Calculated properties

| Compound | Space group | System | lab value | Functional | Remark | Result |
|---|---|---|---|---|---|---|
| HgCuSI | Pna2₁ | - | - | r2SCAN meta-GGA | - | bulk modulus 36 GPa |
| Ti₂Tb₂O₇ | Fd-3m | - | - | HSE06 hybrid DFT | 4f levels left out | computed band gap 4.49 eV |
| Co₆YP₄ | P-6m2 | (20-21) face | - | r2SCAN meta-GGA | - | adsorption energy of H by r2SCAN -1.05 eV; adsorption energy of O by r2SCAN -1.21 eV; adsorption energy of H less that of O by r2SCAN 0.16 eV |
| PtIr₂ | P-3m1 | (01-11) face | - | r2SCAN+rVV10 | - | work function 5.67 eV |
| ThGeTe | I4/mmm | (001) face | - | r2SCAN meta-GGA | - | work function 4.91 eV |
| In₂AuCa₆ | P4₂/mnm | ion: Ca, by: vacancy, directions: 1 | - | r2SCAN (on a learned potential's structures, which DFT didn't relax again where its forces were small, with any size correction from that potential's own relaxations) | here with no correction for the supercell's size | migration barrier for Ca by vacancies along the easiest path 0.67 eV |
| Pt₅Pr | P6/mmm | - | volume 18.10 Å³/atom (diffraction) | r2SCAN meta-GGA | - | volume 18.5 Å³ per atom |
| Zn16Se15Br | Cm | - | - | r2SCANh | - | volume 23.3 Å³ per atom |
| BeTl₂SiTe₄ | I-42m | - | - | HSE06 hybrid DFT | - | computed band gap 0.83 eV |
| arsenopyrite-type RuSbTe | - | elements: metals | - | r2SCAN meta-GGA | - | energy of the cheapest swap of two unlike atoms 0.13 eV |
| YAu6Si2 | P4/mmm | - | - | r2SCAN meta-GGA | - | energy of the cheapest swap of two unlike atoms 0.61 eV |
| SrPt5 | P6/mmm | (10-10) surface | - | RPBE | - | adsorption energy of N by RPBE 0.82 eV |
| Au₃Pd₂Ba | P6/mmm | (11-20) face | - | r2SCAN meta-GGA | - | work function 4.13 eV |
| BeAuTa | Pnma | - | - | r2SCAN meta-GGA | - | bulk modulus 205 GPa |
| ε-TaN | P-62m | dilute limit of Ge doping | - | r2SCAN meta-GGA | - | heat of solution of Ge on N's site 4.97 eV; heat of solution of Ge on N's site at saturation 5.25 eV; change of volume by one atom of Ge on N's site 14.7 Å³ |
| Li2CdGeS4 | Pmn21 | - | optical gap 3.1 eV (at an unstated temperature, by diffuse reflectance) | r2SCAN meta-GGA | - | computed band gap 2.81 eV |
| ilmenite TiCdO₃ | - | - | volume 11.85 Å³/atom (diffraction) | HSE06 hybrid DFT | - | volume 11.8 Å³ per atom |
| RbCu2(SO4)2(OH)·H2O | Cm | - | - | HSE06 hybrid DFT | - | computed least direct gap 4.14 eV |
| ScMnPt2 | Pmmm | (012) surface | - | r2SCAN meta-GGA | - | work function 4.19 eV |
| Hf₄C₃O | Cmmm | (201) face | - | r2SCAN meta-GGA | - | surface energy 1.76 J/m² |
| MoV₂Ti | Immm | (011) face | - | r2SCAN+rVV10 | - | surface energy 2.75 J/m² |
| Zn₆Au₄Ba | P-6m2 | (21-30) face | - | r2SCAN meta-GGA | - | surface energy 0.82 J/m² |
| Cd₇Ag₅La | Imm2 | - | - | r2SCAN+rVV10 | - | elongation of the equilibrium shape 1.02; flatness of the equilibrium shape 1; mean surface energy of the equilibrium shape 1.067 J/m²; formation energy of a 5 nm particle 0.001 eV per atom; sphericity of the equilibrium shape 0.97 |
| IrSr₂O₄ | Pbam | (121) face | - | r2SCAN meta-GGA | - | surface energy 1.03 J/m² |